Simulation summary

SnGeTe2 [P4/mmm], +2% biaxial strain in the (001) plane; AM05; volume: 29.8 Å³ per atom
marcasite iron ditelluride; r²SCAN; volume: 21.1 Å³ per atom; vs experiment: volume 21.44 Å³/atom (diffraction)